DFT results

We ran r²SCAN+rVV10 on rhombohedral La₂Co₃Ir [No. 166] and found that its formation energy is -0.09 eV/atom. We ran PBEsol on RbIO2F2 [Pca21] and found that its formation energy is -1.57 eV/atom. Experimentally, RbIO2F2 (Pca21) has a formation enthalpy of -875.3 kJ/mol (298 K, solution calorimetry). When cubic Ta₃Ga₂N [No. 213] is calculated with r2SCAN, the formation energy is -0.62 eV/atom. We ran RPA@r²SCAN on rhombohedral Na₂MgCoF₆ [No. 146] and found that its formation energy is -3.01 eV/atom. When rhombohedral Y₈Ge₃Se₅ [No. 166] is calculated with BEEF-vdW (remark: doubtful: it includes the strain energy of another functional's geometry), the formation energy is -1.51 eV/atom. When LaY4As5 [C2/m] is calculated with r2SCAN, the formation energy is -1.83 eV/atom. We ran PBEsol on hexagonal Ni₆TiSiGe₃ [No. 187] and found that its formation energy is -0.50 eV/atom. We ran LDA on Sc4ZrTaCo6 [I4/mmm] (remark: doubtful: it includes the strain energy of another functional's geometry) and found that its formation energy is -0.32 eV/atom. When trigonal Zr₂Pd₃NiAl₂ [No. 156] is calculated with r²SCAN+rVV10, the formation energy is -0.78 eV/atom. When ZrCoBC [P4/nmm] is calculated with HSE06 (remark: doubtful: it includes the strain energy of another functional's geometry), the formation energy is -0.53 eV/atom. We ran r2SCAN on monoclinic Mg₂Y₆C [No. 12] (remark: doubtful: it includes the strain energy of another functional's geometry) and found that its formation energy is -0.22 eV/atom. We ran r²SCAN+rVV10 on Co2AgAl [P-6m2] (remark: doubtful: it includes the strain energy of another functional's geometry) and found that its formation energy is 0.13 eV/atom. We ran MACE-MPA-0 (machine-learned potential) on BeZnTe2 [Cm] and found that its formation energy is -0.43 eV/atom. We ran PET-MAD-S 1.6 (machine-learned potential) on trigonal CsGeSbBr₆ [No. 149] and found that its formation energy is -1.08 eV/atom. We ran r2SCAN on monoclinic Ga₂Si₂O₇ [No. 12] and found that its formation energy is -2.54 eV/atom. We ran r²SCAN+SOC on La2AlSi [Amm2] and found that its formation energy is -0.66 eV/atom. We ran r2SCAN on tetragonal MnFe₈ [No. 139] (remark: doubtful: it includes the strain energy of another functional's geometry) and found that its formation energy is 0.10 eV/atom. When Ta5W2 [R-3m] is calculated with PET-OMAD-S (machine-learned potential), the formation energy is -0.05 eV/atom. We ran r2SCAN on Sc3BC3 [P4/mmm] and found that its formation energy is -0.74 eV/atom. When tetragonal Cs₂RhF₄Cl₂ [No. 139] is calculated with PBEsol, the formation energy is -1.92 eV/atom. We ran PBEsol on tetragonal Ca₄YSe₅ [No. 139] and found that its formation energy is -2.01 eV/atom. We ran PBEsol on monoclinic Sc₃InGa₂Al₄N₁₀ [No. 5] (remark: doubtful: it relaxed to a cell whose proportions differ from the given one's by over 8%) and found that its formation energy is -1.19 eV/atom. When monoclinic K₃Ba₆Bi₂SbO₃ [No. 12] is calculated with LDA (remark: doubtful: it includes the strain energy of another functional's geometry), the formation energy is -1.74 eV/atom. We ran HSE06 on tetragonal MgZnSi₂P₄ [No. 82] and found that its formation energy is -0.42 eV/atom. We ran r2SCAN on orthorhombic TaV₃Pt₈Ni₄ [No. 23] and found that its formation energy is -0.48 eV/atom. We ran LDA on tetragonal Ga₂GeTe [No. 122] (remark: doubtful: it includes the strain energy of another functional's geometry) and found that its formation energy is -0.15 eV/atom. We ran rVV10 on rhombohedral PbBi₂Po₄ [No. 166] and found that its formation energy is -0.17 eV/atom. When trigonal Ba₂MgF₆ [No. 164] is calculated with PBEsol, the formation energy is -3.76 eV/atom. We ran SevenNet-0 (machine-learned potential) on orthorhombic Ag₃SeF₂ [No. 71] (remark: doubtful: it relaxed to a cell whose proportions differ from the given one's by over 8%) and found that its formation energy is -0.72 eV/atom. When a two-dimensional crystal of monoclinic Zr₂TiTe₆ [No. 12] (1 layer thick) is calculated with r²SCAN+D3(BJ), the formation energy is -0.86 eV/atom. When Cs2Li2SeS [P-1] is calculated with WC (remark: doubtful: it includes the strain energy of another functional's geometry), the formation energy is -1.15 eV/atom. We ran HSE06 on trigonal silicon telluride [No. 162] (remark: doubtful: it includes the strain energy of another functional's geometry) and found that its formation energy is 0.00 eV/atom. In the lab, Si2Te3 (P-31c) shows a formation enthalpy of -18.6 kcal/mol, or -0.161 eV/atom (298 K).